ScZn3GaS6 (R3m) by MACE-MPA-0 (machine-learned potential) => lowest optical phonon at the zone centre (negative if imaginary) 37.41 cm⁻¹
t-LaO4V, uniaxially strained by +2% along [001] by SCAN0 => calculated smallest direct gap 5.559 eV
Hf2O9Pb3Ti (P3m1, #156) by GGA-PBEsol (remark: without LO-TO splitting) => highest zone-center phonon frequency 799 cm-1
CdSe4TeZn4 (Imm2, #44) by HSE => calculated smallest direct gap 1.619 eV
MgCO3 (P321), +1% uniaxial strain along [0001] by r²SCAN (remark: without LO-TO splitting) => highest zone-center phonon frequency 1466 cm-1; vs measured: unstrained MgCO3 (R-3c): highest zone-centre phonon 1446 cm⁻¹ (single crystal, Raman)
Li2S2Se2SnZn (C2, #5) by HSE => volume 22.8 Å³/atom
STe5Ti3 (P3m1, #156) by r2SCAN+rVV10 => elastic constant C33 33.81 GPa, elastic constant C44 12.65 GPa, Poisson's ratio (Hill average) 0.230
AlMnSn (I4mm, #107) by HSE (remark: without LO-TO splitting) => highest zone-center phonon frequency 387 cm-1
AgB2CuS2Se2 (C2, #5), (010) biaxial strain, ε = -1.6% by r²SCAN => lowest optical phonon at the zone centre (negative if imaginary) 44.26 cm⁻¹, mean electronic relative permittivity 8.141, long-wavelength refractive index (mean over directions) 2.853
VP2 (C2/m) by r2SCAN+SOC => volume 13.6 Å³/atom
NiO3Y (R-3c, #167) by GGA-PBEsol => density of states within about 0.2 eV of the Fermi level 0.399 states/eV per atom
Al2N3Sc (P-6m2, #187), uniaxially strained by +1.5% along [1-100] by GGA-PBEsol => energy relative to the unstrained cell 1.203 meV/atom, uniaxial stress, positive in tension 2.453 GPa
BiMoN3 (Pmc2_1, #26) by HSE (remark: doubtful: two programs disagree under PBEsol) => formation energy 0.30 eV/atom
AgCsH3 (I4/mmm, #139) by r²SCAN => formation energy -0.04 eV/atom
InLaTe2 (R3m, #160), uniaxially strained by +2% along [11-20] by LDA => energy relative to the unstrained cell 1.123 meV/atom, uniaxial stress, positive in tension 0.521 GPa
Pt2Ru (P-3m1, #164) by GGA-PBEsol => density of states within about 0.2 eV of the Fermi level 1.262 states/eV per atom, mean Fermi velocity 4.225 10⁵ m/s, Drude plasma energy (mean over directions) 7.465 eV, Drude plasma energy (in the basal plane) 7.930 eV, Drude plasma energy (along c) 6.436 eV, resistivity times mean free path, ρλ (mean over directions) 5.012 10⁻¹⁶ Ω m²
Ba2O6PbSn (C2/m, #12), uniaxially strained by -1% along [100] by r²SCAN => energy relative to the unstrained cell 0.940 meV/atom, uniaxial stress, positive in tension -2.018 GPa
AlAsInP (R3m, #160) by r²SCAN => lattice constant a 4.096 Å, lattice constant c 20.02 Å, density 4.243 g/cm³, mean distance to the nearest neighbour 2.433 Å, shortest distance from In to its first shell of neighbours 2.532 Å, longest distance from In to its first shell of neighbours 2.641 Å
CuIrLa (P-6m2, #187) by GAM (remark: doubtful: it relaxed to a cell whose proportions differ from the given one's by over 8%) => elastic Debye temperature 191.2 K
ordered W0.25Mo0.75 (C2/m, #12) by HSE => calculated band gap 0.00 eV
ordered GeI0.75Br1.25 (Cm, #8) by rVV10 => volume 32.6 Å³/atom
CMgTi2 (R-3m, #166) by r²SCAN (remark: doubtful) => Drude plasma energy (in the basal plane) 3.264 eV
AgAlCdS3 (Cm, #8) by SevenNet-0 (machine-learned potential) => volume 23.2 Å³/atom
Al4AsS3 (I4/mmm, #139) by TM => volume 16.9 Å³/atom
MnSiO3 (R-3), +1.6% biaxial strain in the (0001) plane by HSE => calculated smallest direct gap 5.295 eV, largest spin moment on one atom 4.343 μB, energy relative to the unstrained cell 7.394 meV/atom, mean in-plane stress, positive in tension 7.711 GPa
MoRh2Ti3 (P4/mmm, #123) by PET-OMat-S (machine-learned potential) => bulk modulus 178 GPa
CsN2V (Fd-3m, #227) by r2SCAN+D3(BJ)-ATM+SOC => formation energy -0.99 eV/atom
Sr3PbO4 (Amm2), +1.5% biaxial strain in the (100) plane by r2SCAN+rVV10+SOC => volume 17.5 Å³/atom
K2O (Pnma, #62) by LDA (remark: doubtful: it includes the strain energy of another functional's geometry) => formation energy -1.25 eV/atom; vs measured: K2O (anti-fluorite, Fm-3m): formation enthalpy -1.25 eV/atom (298 K)
AgBaInPd (R3m, #160) by r²SCAN => density of states within about 0.2 eV of the Fermi level 0.555 states/eV per atom, mean Fermi velocity 5.790 10⁵ m/s, Drude plasma energy (mean over directions) 4.900 eV, Drude plasma energy (in the basal plane) 5.773 eV, Drude plasma energy (along c) 2.320 eV, resistivity times mean free path, ρλ (mean over directions) 16.13 10⁻¹⁶ Ω m²
HfV2In4 (I4/mmm) by HSE03+SOC => density of states within about 0.2 eV of the Fermi level 0.271 states/eV per atom
CoNiTa4 (I422, #97), +1.5% strain along [001], no Poisson relaxation by SevenNet-l3i5 (machine-learned potential) (remark: without LO-TO splitting) => highest zone-center phonon frequency 253 cm-1